First-principles data

C6H5N3OTe in P2_1, external pressure of 6 GPa by HSE06+D3(BJ) (remark: doubtful) -> hole mass (harmonic mean over directions) 2.086 m_e
CeSF in P4/nmm, (001) plane strained biaxially by +1.5%, remaining dimensions unchanged by r2SCAN -> net moment 0.33 μB per atom
Co2Pt in P-3m1 by r2SCAN-L -> volume 12.7 Å³ per atom
BaAl2ZrO6 in P2_1/c, external pressure of 2.5 GPa by vdW-DF-C09 -> calculated band gap 3.98 eV
Fe2Ni9Sn in P4/mmm by r2SCAN -> density of states within about 0.4 eV of the Fermi level 0.564 states/eV per atom, spin polarisation near the Fermi level -49.69 %, largest spin moment on one atom 3.214 μB, orbital moment of the most magnetic element 0.036 μB
VSn2PtSe8 in P3m1, -0.8% strain applied along the [0001] axis by rVV10 -> volume 24.2 Å³ per atom
Li2Si3O7 in Pbcm, +1.6% strain applied along the [100] axis by rigid-ion Morse (force field) -> volume 12.3 Å³ per atom [expt.: unstrained Li2Si3O7 (Pbcm): volume = 11.95 Å³/atom (298 K, diffraction)]
Lu6Cu2ZnAg3 in I4mm by PBEsol -> lowest optical phonon at the zone centre (negative if imaginary) 50.35 cm⁻¹
HfGeSi2O8 in P3 by PBEsol -> calculated smallest direct gap 4.589 eV
C14H4Te12 in P-1 by HSE06+D3 -> volume 21.8 Å³ per atom
SrB6 in Pm-3m, on the lattice of CaB6 by PBEsol -> shear modulus (Hill average) 119.2 GPa, Young's modulus (Hill average) 290.5 GPa, elastic constant C11 466.6 GPa, elastic constant C12 24.64 GPa, elastic constant C44 76.81 GPa, Poisson's ratio (Hill average) 0.218
MgLa2 in I4/mmm, external pressure of 6 GPa by BEEF-vdW -> volume 28.6 Å³ per atom
Fe3Pd4 in C2/m by HSE12s -> net moment 1.62 μB per atom
ZnPb3O4 in Amm2 by HSE06 (remark: doubtful: two programs disagree under PBEsol) -> volume 19.6 Å³ per atom
MnRhTe in F-43m by r2SCAN -> energy of formation -0.47 eV per atom
TiAlPt10P2 in I4/mmm by r2SCAN -> density of states within about 0.4 eV of the Fermi level 0.413 states/eV per atom